DFT-PBEsol predicts that GdMn2B6 (Immm) has a PBEsol orientation-averaged coefficient of linear thermal expansion α at room temperature in the full quasiharmonic approximation of 5.6 ppm/°C and a proportion of the positive thermal expansion contribution cancelled by negative-Grüneisen phonons at room temperature in PBEsol of 0.0 %.

r²SCAN+rVV10, from the optical spectrum gives Na6SeI (Amm2) an intraband plasma energy ħω_p of 2.88 eV.

DFT-PBE gives Sc2NiRh (Fm-3m) (wavelength: 800, thickness: 10) a CIELAB chroma of 6, a solar absorptivity of a planar surface of 43 %, a visible light transmittance of a 10 nm thick film of 45 % and a photon-energy span of the hyperbolic band of 0.00 eV.

r²SCAN, for the best-conducting or the mean polarisation gives CsAu3 (R-3) a lowest plasmon energy for the electric field along the most conductive direction or averaged over directions of 6.02 eV.

DFT-r2SCAN predicts that K2TlInTe4 (I-42m) has an ε_inf of 8.25.

DFT-r2SCAN gives diniobium pentoxide (I-4) a cell volume per atom of 14 A^3/atom. When Nb2O5 (C2/c) is measured, the volume is 11.91 Å³/atom (diffraction).

at 0 K, r²SCAN predicts that ThZr(CN2)N2 (P3m1) has a max. clamped EO coefficient r_ij of 10.64 pm/V, a n³r^S in the optimum orientation of 148.7 pm/V and a highest ratio of constant-strain n³r to relative permittivity along the field of 6.90 pm/V.

DFT-r2SCAN gives Na2ZrS3 (C2/m) a cell volume per atom of 21 A^3/atom.

r²SCAN+rVV10 gives Cs2TlSbI6 (Fm-3m) a cell volume per atom of 48 A^3/atom.

r²SCAN+rVV10 gives SD-Li2PO2N an ε_s of 6.

r²SCAN+rVV10 gives Tl2Ba3I8 (P1) a formation enthalpy of -1.6 eV/atom.

r²SCAN+rVV10 predicts that Ni2SbTe2 (R3m) has an energy relative to the most stable decomposition products of 5 meV/atom and a D(E_F) of 0.46 per eV per atom.

DFT-r2SCAN gives CaY4As4 (I4/mmm) a net spin moment of 0.0 Bohr magnetons per atom.

r²SCAN, of the electrons alone, at long wavelengths predicts that Na3GaAl2F12 (P1) has an optical index n of 1.332 and a double refraction of 0.013.

DFT-r2SCAN gives zircon-type yttrium vanadate an ε_inf of 3.96, a min ω_opt(Γ) of 92 cm-1 and a frequency of the highest optical mode at the Γ point (LO–TO splitting included) of 968 cm-1.

DFT-r2SCAN gives LiIrZn2 (Fm-3m) a net spin moment of 0.0 Bohr magnetons per atom.